Calculated properties

We ran DFT-PBEsol on BaSrPdAl (space group R3m) and found that its mean atomic volume is 35 Å³/atom. We ran rev-vdW-DF2 on Ni2SnPb7 (space group C2) (remark: doubtful: it includes the strain energy of another functional's geometry) and found that its ΔE_f is 0.1 eV atom⁻¹. We ran PET-OMAD-S (machine-learned potential) on MnP-type PtSi and found that its mean atomic volume is 15 Å³/atom. Experimentally, it has a volume of 14.95 Å³/atom (diffraction). When SrCu2Al3 (space group P6/mmm) is calculated with DFT-r2SCAN, the mean atomic volume is 18 Å³/atom. When Ba3Lu2O7 (space group I4/mmm) (biaxially strained by +2% in the (110) plane) is calculated with DFT-r2SCAN, the unit-cell edge length a is 4.292 Å, the cell parameter along the c axis is 22.30 Å, the calculated density is 7.070 g/cm3, the mean nearest-neighbour distance is 2.312 Å, the smallest first-neighbour distance of barium is 2.662 Å and the distance from barium to the furthest atom in its first coordination sphere is 3.098 Å. We ran DFT-PBEsol on K6B2SbAsP2 (space group P1) and found that its harmonic mean of the directional hole effective masses is 1.117 m₀, its Voigt–Reuss–Hill shear modulus is 7.24 GPa, its Young's modulus (Voigt–Reuss–Hill average) is 19.12 GPa, its highest Gamma-point phonon wavenumber of the calculated cell is 1040 1/cm, its energy of mixing ΔE_mix (reference states: K6B2AsP3 and K6B2Sb3As, both in space group P1) is 0.064 meV per atom and its ν_H is 0.320. When Sr3InO (space group Pm-3m) (biaxially strained by +2% in the (001) plane) is calculated with HSE03, the mean atomic volume is 29 Å³/atom. We ran DFT-HSE06 on Mo2AlC MAX phase (space group P6_3/mmc) and found that its computed band gap is 0.0 eV. We ran DFT-PBEsol on TiNbGe (space group Pmm2) and found that its v_t (polycrystal) is 2.723 km/s and its elastic Debye temperature θ_D is 359.9 K. We ran AM05 on ScMg3 (space group P63/mmc) and found that its D(E) averaged from about 0.2 eV below to about 0.2 eV above E_F is 0.932 states/eV per atom. We ran DFT-HSE06 on K2CdFCl3 (space group Immm) and found that its ΔE_f is -2.0 eV atom⁻¹. We ran PET-OMat-S (machine-learned potential) on MgIn2P2 (space group R-3m) and found that its compression modulus is 54 GPa.